Calculated properties

* C22H12N2O2S (space group P-1): DSH computed smallest direct gap 2.576 eV
* Sn2H6Cl5SeTa (space group No. 36): vdW-DF-cx computed smallest direct gap 2.386 eV
* HfSn4S4Se6 (space group No. 156), +2% (0001) biaxial strain: HSE06+D3(BJ) computed smallest direct gap 1.738 eV, median energy of optical excitations 5.341 eV
* xenon tetrafluoride (XeF4) (space group No. 87), strained +1.5% in shear between [001] and [110]: DD-r2SCANH computed smallest direct gap 8.015 eV
* CaSn2S3 (space group P-3m1): HISS computed smallest direct gap 1.058 eV, hole conductivity effective mass (directional harmonic mean) 0.217 m_0, isotropic shear modulus μ (Hill approximation) 35.80 GPa, VRH Young's modulus 90.03 GPa, elastic tensor component C11 105.1 GPa, elastic tensor component C12 33.78 GPa
* Ti4Ru6Bi2SbAs (space group No. 8), -3% (001) biaxial strain: hybrid DFT (HSE06) computed smallest direct gap 0.681 eV
* Cs2HI (space group No. 127), under biaxial strain of +1% in the (001) plane, other dimensions fixed: MS2 computed smallest direct gap 3.480 eV
* Ti2Au2AlIn (space group P-4m2): DFT (LDA) computed smallest direct gap 0.601 eV
* Hg2Be2SeTe3 (space group P3m1): HSEsol computed smallest direct gap 0.375 eV
* C6H10S6 (space group C2), at 6 GPa: optB88-vdW computed smallest direct gap 1.568 eV
* Cd2Mg2SSe3 (space group P3m1): hybrid DFT (HSE06) computed smallest direct gap 2.333 eV
* anti-CdCl2-type cesium oxide: r2SCAN+D3(BJ) computed smallest direct gap 2.075 eV; vs measured: smallest direct gap 2.2 eV (powder, 4.2 K, optical absorption)